Calculated properties

Ag6CsCl12 [R-3, No. 148] was studied in r2SCAN+rVV10, where its calculated density equals 4.32 g cm⁻³, its ΔE vs. competing phases equals 26 meV atom⁻¹, its cohesive energy per atom equals 2.66 eV per atom and its density of states at the Fermi energy equals 0.53 per eV per atom.

V3PN [Cmcm, No. 63] was studied in DFT-r2SCAN, where its theoretical band-gap energy equals 0.0 eV. Experiment gives it a band gap of 0 eV (filled Re3B type, a metal, no gap).

SnCu2Rb2Te4 [C2/c, No. 15] was studied in DFT-r2SCAN, where its E_f equals -0.6 eV per atom.

calcite-type AlBO3 [R-3c] was studied in DFT-r2SCAN, where its lattice thermal conductivity along the most conductive direction at 300 K (BTE, r2SCAN) equals 45.19 W/(m K).

Within r2SCAN+rVV10 with independent particles and HSE06's gap, at long wavelengths, stannite GaZn2CuSe4 is found to have a static birefringence Δn (IPA) of 0.025 and a static refractive index in the independent-particle approximation of 2.63.

Cu2ZnSiSe2S2 [C2] was studied in DFT-r2SCAN, where its piezoelectric d coefficient for hydrostatic loading equals 0.2 pC/N, its algebraically smallest principal piezoelectric strain constant under a polar-axis field equals -0.58 pC/N, its maximum shear piezoelectric coefficient equals 1.6 pC/N and its maximum thickness-shear mode (TSM) coupling k² equals 0.1 %.

Within r2SCAN+rVV10, Na3VOS3 [Pnma] is found to have a lattice thermal conductivity along the most conductive direction at 300 K (BTE, r2SCAN) of 2.00 W/(m K) and a κL enhancement of the isotopically pure crystal over natural abundance at 300 K in r2SCAN with van der Waals interactions of 0.83 %.

Within r2SCAN+rVV10, InBiO2 [P63/mmc, No. 194] is found to have a calculated density of 8.90 g cm⁻³, a ΔE vs. competing phases of 59 meV atom⁻¹, a cohesive energy per atom of 4.14 eV per atom and a density of states at the Fermi energy of 0.13 per eV per atom.

Within r2SCAN+rVV10, Ba3SbBO3 [P63/mmc, No. 194] is found to have a calculated density of 5.04 g cm⁻³, a ΔE vs. competing phases of -47 meV atom⁻¹ and a cohesive energy per atom of 5.61 eV per atom.

Within r2SCANh, Ta2O5 [Pmmn] is found to have a net magnetic moment μ of 0.0 μ_B/atom.

Within DFT-r2SCAN, the BaTe3 (100) surface [P-421m, No. 113] is found to have a γ_surf of 0.3 J/m².

Within r2SCAN, intrinsic part, bands filled at 300 K, ScSe5 [Cmcm] is found to have a r2SCAN spin Hall conductivity with spin polarization parallel to the spin current of 46 ħ/e S/cm and a spin Hall conductivity σSH from the r2SCAN meta-GGA of 58 ħ/e S/cm.

Within r2SCAN+rVV10, AgTlSe [Pnma, No. 62] is found to have a net magnetic moment μ of 0.0 μ_B/atom.

Within the Boltzmann equation for a metal (r2SCAN, scaled by Ziman's formula, with PBEsol's spin-orbit correction), Sc4TaRu5 [R-3m] (spin-orbit: if heavy) is found to have a r2SCAN Ziman electron-phonon resistivity at 77 K, SOC-corrected where applicable of 1.05 μΩ cm.

Within DFT-r2SCAN, monoclinic Y2O3 [C2/m] is found to have a shear elastic modulus of 69 GPa and a Young's modulus of 181 GPa. As measured, Y2O3 (Ia-3) has a shear modulus of 67 GPa and a Young's modulus of 170 GPa (ceramic).

the GaNbNi2 (10-16) surface [P63/mmc, No. 194] was studied in DFT-r2SCAN, where its WF equals 4.1 eV.

Within DFT-HSE06, ZrMgN2 [I41/amd, No. 141] is found to have a theoretical band-gap energy of 1.6 eV.

The (110) surface of TaZnAl [Cmcm] was studied in DFT-r2SCAN, where its WF equals 4.6 eV.

the CoFe8 (310) surface [I4/mmm, No. 139] was studied in DFT-r2SCAN, where its γ_surf equals 2.6 J/m².

ThGeO4 [I41/amd, No. 141] was studied in r2SCAN+rVV10, where its volume per atom equals 14 A^3/atom. Measurements on ThGeO4 (I41/amd) find a volume of 14.24 Å³/atom (diffraction).

MoLi5Br8 [Cmmm, No. 65] was studied in r2SCAN+U (remark: the magnetic order is undecided), where its net magnetic moment μ equals 0.0 μ_B/atom.

the TlPd5P (001) surface [P4/mmm, No. 123] was studied in DFT-r2SCAN, where its γ_surf equals 1.2 J/m².

GeSb2Te4 [R-3m, No. 166] was studied in HSE06+D3, where its E_f equals -0.1 eV per atom. Measurements on it find a formation enthalpy of -79.14 kJ/mol, or -0.1172 eV/atom (layered tetradymite-like, 298 K, silver-saturated, extrapolated from 455-505 K, EMF of galvanic cells).

TiNbRe2 [Fm-3m] was studied in Ziman's formula (on r2SCAN's electron-phonon coupling, with PBEsol's spin-orbit correction), where its (1/ρ)(dρ/dT) of the phonon-limited resistivity at 300 K in r2SCAN with any SOC correction equals 0.380 % per K.